orthorhombic Sn5C3Si2 [Imm2]
functional: PET-MAD-S 1.6 (machine-learned potential)
remark: without LO-TO splitting
ω_max(Γ): 752 1/cm

hexagonal close-packed Ni, (10-10) plane strained biaxially by -3%
functional: r2SCAN
average volume per atom: 10.2 Å³/atom
experimental value: unstrained Ni (Fm-3m): volume 10.94 Å³/atom (diffraction)

tetragonal Mn3Ge [I4/mmm]
functional: optB88-vdW
computed bandgap energy: 0.00 eV
experimental value: Mn3Ge (phase not stated): band gap 0 eV (a metal, no gap)

orthorhombic PdCu [Pmmn]
functional: MS1
Fermi velocity averaged over the Fermi surface: 3.889 10⁵ m/s

monoclinic Na2CuF4 [P2_1/c], (010) plane strained biaxially by +2.4%
functional: r2SCAN
net magnetization: 0.14 μB/atom

orthorhombic BiSb3S3Te3 [Imm2], at 6 GPa
functional: r2SCAN
first-shell Te bond distance (max.): 3.277 angstrom
ΔV/V0: -9.912 %

NaLaIn2Cl6 [R3]
functional: AM05
average volume per atom: 32.7 Å³/atom

C6H4BrNO2 [P1], at 2 GPa
functional: rVV10
average volume per atom: 10.4 Å³/atom

orthorhombic Ba4Ga3Ge [Pmm2]
functional: PBEsol
average volume per atom: 33.0 Å³/atom

triclinic SbPbF7 [P-1], at 4 GPa
functional: r²SCAN+rVV10
average volume per atom: 12.5 Å³/atom

NaC [P-6m2]
functional: PBEsol
E_form: 2.39 eV/atom
experimental value: NaC (I41/acd): formation enthalpy 0.04446 eV/atom (298 K)

tetragonal HfPd8 [I4/mmm]
functional: r2SCAN
average DOS within approximately ±0.2 eV of the Fermi level: 0.867 states/eV per atom

HfCuPb [Pnma], -1% biaxial strain in the (100) plane
functional: PBEsol
average volume per atom: 18.8 Å³/atom

monoclinic C8H8Br4 [P2_1/c], at 2 GPa
functional: r²SCAN+D3(BJ)
reciprocal of the direction-averaged inverse hole effective mass: 1.299 mₑ

SrSnO3 [P4/mbm]
functional: r2SCAN
strong-absorption onset (α = 10 μm⁻¹): 4.189 eV
reflectance at 589 nm: 11.34 %
RI at 589 nm: 2.015
extinction coefficient κ (λ = 589 nm): 0.000
RI at 193 nm: 2.349
extinction coefficient κ (λ = 193 nm): 0.351

hexagonal Co6VSi4 [P-6m2]
functional: r2SCAN
remark: doubtful
average DOS within approximately ±0.4 eV of the Fermi level: 0.753 states/eV per atom
spin polarisation in the vicinity of the Fermi level: -22.47 %
maximum site-projected spin moment: 0.927 μ_B

monoclinic Fe5Ni6Ge [C2/m]
functional: r2SCAN
average nearest-neighbor distance at the 12-coordinate Ge site: 2.529 angstrom

triclinic Cu2AlBS4 [P1]
functional: SevenNet-0 (machine-learned potential)
average volume per atom: 16.4 Å³/atom

ThBi [R-3m], -2% uniaxial strain along [0001]
functional: PBEsol
remark: doubtful
elastic strain energy: 2.551 meV atom⁻¹

trigonal ordered PbHgS0.5Te1.5 [P3m1], at the lattice parameters of Cd2Hg2STe3
functional: TM
computed bandgap energy: 0.15 eV

tetragonal ordered Ta0.5Nb0.5W3 [P4/mmm], (001) plane strained biaxially by +2%
functional: r2SCAN
a: 4.617 angstrom
unit-cell parameter c: 6.298 angstrom
volumetric mass density: 17.03 g/cm^3
⟨dNN⟩: 2.794 angstrom
minimum first-shell distance around W: 2.793 angstrom
first-shell W bond distance (max.): 2.795 angstrom

monoclinic C2N2Te4 [P2_1/c]
functional: PET-MAD-S 1.6+D3(BJ) (machine-learned potential)
compression modulus: 10 GPa

tetragonal HfNi6As [P4/mmm]
functional: PBEsol
average volume per atom: 11.7 Å³/atom

orthorhombic La2AsN [Imma]
functional: PBEsol
ΔE vs. P4/mmm order: -115.0 meV atom⁻¹